According to r²SCAN, Ta2WRu (Fm-3m) (remark: doubtful: two programs disagree under PBEsol) has an electrical resistivity at 300 K of 7.8 uOhm cm.
According to r²SCAN, elemental silver (uniaxial strain ε = +2% along [110]) has an electrical resistivity at 300 K of 1.8 uOhm cm. In experiments on unstrained Ag (fcc, Fm-3m), the resistivity is 1.6 μΩ cm (293 K).
According to r²SCAN, HfTi2 (P6/mmm) (in the unit cell of HfZr2) (remark: doubtful) has an electrical resistivity at 300 K of 115.9 uOhm cm.
According to r²SCAN, Sc3GaO (P63/mmc) has an electrical resistivity at 300 K of 120.4 uOhm cm.
According to r²SCAN, Sc2CuSi2 (P4/mbm) (in the unit cell of Sc2AgSi2) has an electrical resistivity at 300 K of 48.5 uOhm cm.
According to r²SCAN, Ta4Rh3 (P6/mmm) has an electrical resistivity at 300 K of 38.3 uOhm cm.
According to r²SCAN, Ti3Mo (Immm) (in the unit cell of V3Mo) has an electrical resistivity at 300 K of 38.2 uOhm cm.
According to GGA-PBEsol, IrNiGeSi (Pmn21) has an electrical resistivity at 300 K of 48.4 uOhm cm.
According to GGA-PBEsol, WRh4Al3 (P4/mmm) has an electrical resistivity at 300 K of 11.4 uOhm cm.
According to r²SCAN, ZrRuCoSi2 (I-4m2) has an electrical resistivity at 300 K of 17.6 uOhm cm.
According to GGA-PBEsol, IrPtCuAl (F-43m) has an electrical resistivity at 300 K of 5.6 uOhm cm.
At the r²SCAN level, CaZnGe (P4/nmm) (in the unit cell of CaZnSn) (remark: doubtful) shows an electrical resistivity at 300 K of 82.7 uOhm cm.
According to GGA-PBEsol, NbMoRhAl5 (Pmm2) has an electrical resistivity at 300 K of 92.7 uOhm cm.
According to r²SCAN, Ca2Pt3Rh (R-3m) has an electrical resistivity at 300 K of 15.3 uOhm cm.
According to r²SCAN, Ta2WNbP4 (P-6m2) has an electrical resistivity at 300 K of 24.9 uOhm cm.
According to GGA-PBEsol, SrYRu2Si2 (P4mm) (in the unit cell of LaYRu2Si2) has an electrical resistivity at 300 K of 65.5 uOhm cm.
According to r²SCAN, BaLaCu4 (P6/mmm) (in the unit cell of BaLaZn4) has an electrical resistivity at 300 K of 66.7 uOhm cm.
According to GGA-PBEsol, RhAl5 (P4/mmm) has an electrical resistivity at 300 K of 8.1 uOhm cm.
According to GGA-PBEsol, AgAu (P4/nmm) has an electrical resistivity at 300 K of 2.4 uOhm cm.
At the r²SCAN level, orthorhombic ruthenium diboride (biaxially strained by -0.5% in the (010) plane) shows an electrical resistivity at 300 K of 27.9 uOhm cm. Experimentally, unstrained RuB2 (orthorhombic layered, puckered boron honeycomb, Pmmn) has a resistivity of 22.5 μΩ cm (315 K, electrical transport).
At the GGA-PBEsol level, V5Mo3 (Pmm2) (in the unit cell of Ti5Mo3) shows an electrical resistivity at 300 K of 23.4 uOhm cm.
According to GGA-PBEsol, RuNiMgGa (F-43m) has an electrical resistivity at 300 K of 5.7 uOhm cm.
At the r²SCAN level, NiTeSe (Pmn21) shows an electrical resistivity at 300 K of 35.9 uOhm cm.
According to GGA-PBEsol, orthorhombic VIr has an electrical resistivity at 300 K of 20.8 uOhm cm.
According to GGA-PBEsol, Mg2GaSn (I4/mmm) (in the unit cell of Mg2AlSn) has an electrical resistivity at 300 K of 9.0 uOhm cm.
At the r²SCAN level, ZrNiCuAl (P63mc) shows an electrical resistivity at 300 K of 45.6 uOhm cm.
At the r²SCAN level, Ag2B (P63/mmc) shows an electrical resistivity at 300 K of 11.3 uOhm cm.
According to GGA-PBEsol, Hf2V2W3 (R-3m) has an electrical resistivity at 300 K of 35.3 uOhm cm.
At the r²SCAN level, NbRu5Al4 (P4/mmm) shows an electrical resistivity at 300 K of 13.5 uOhm cm.
According to GGA-PBEsol, ScPd5Sb (P4/mmm) has an electrical resistivity at 300 K of 17.1 uOhm cm.
At the GGA-PBEsol level, Ba2Au2In (Immm) shows an electrical resistivity at 300 K of 43.8 uOhm cm.
According to r²SCAN, Ca4SbAs (P4/mmm) has an electrical resistivity at 300 K of 30.9 uOhm cm.